First-principles data

compound	symmetry	theory	theoretical max. energy gap near EF [eV]	theoretical highest occupied to lowest unoccupied eigenvalue gap [eV]	experimental value
orthorhombic As2 Ni4 Sb2 Zr3	Fmm2	DFT-HSE06	0.774	0.774	-
orthorhombic lanthanum scandium oxide	Pnma	r²SCAN+D3(BJ)	4.514	4.514	band gap 6.0 eV (onset of optical conductivity)